Simulation summary

| formula | symmetry | functional | result | measured |
|---|---|---|---|---|
| Mn5Si3O12 | C2/c | r2SCAN | formation enthalpy -2.43 eV/atom | - |
| Er5Pt2Bi | I4/mcm | r2SCAN+rVV10 | bulk elastic modulus 76 GPa | - |
| durangite (NaAl(AsO4)F) | - | r2SCAN+rVV10 | V/N 10.9 Å³ per atom | volume 10.93 Å³/atom (diffraction) |
| CaZrTi2O7 | P-1 | r2SCAN | crystallographic density Dx 4.44 g/cm^3; decomposition energy ΔEd (compound minus competing phases) -6 meV per atom; crystal binding energy relative to isolated atoms 6.87 eV/atom | - |
| germanium tetrafluoride | I-43m, No. 217 | optB86b-vdW | net magnetic moment μ 0.00 μ_B/atom | - |
| gadolinium aluminum fluoride GdAlF6 | Fm-3m, No. 225 | r2SCAN | V/N 16.3 Å³ per atom | - |
| intermetallic TbPt4Ag | Cmmm, No. 65 | r2SCAN | formation enthalpy -0.63 eV/atom | - |
| SrBe(PO4)F | Cc, No. 9 | HSE06 | calculated smallest valence-to-conduction band separation at the same k-point 8.25 eV | - |